DFT results

AlN [Fm-3m], -1.6% uniaxial strain along [111]; PBEsol; cell volume per atom: 8.2 Å3/atom [lab value: unstrained AlN (P63mc): volume = 10.43 Å³/atom (diffraction)]
HfTi3Ga2 [P-3m1]; r2SCAN-L (remark: doubtful: it includes the strain energy of another functional's geometry); E_f: -0.39 eV/atom